{"formula": "Na6ZnSn2", "sg": "C2/m", "lab value": "volume = 28.26 Å³/atom (293 K, diffraction)", "xc": "DFT (PBE)", "atomic volume [A^3/atom]": 29}
{"formula": "CdCl2", "case": "sheet, two layers, parallel, Cl over Cd", "xc": "DFT-LDA", "conduction band minimum below the vacuum level [eV]": 4.7}
{"formula": "InSe", "case": "2D form, 2L, θ = 180°, Se atop In", "xc": "PBE+D3(BJ)", "unit-cell parameter a [angstrom]": 4.016, "mean NN distance [angstrom]": 2.655, "thickness between the outermost atoms [angstrom]": 13.77, "centre-to-centre interlayer spacing [angstrom]": 8.391}
{"formula": "A15 SbTa₃", "xc": "PBEsol+SOC", "average DOS within approximately ±0.4 eV of the Fermi level [states/eV per atom]": 0.446}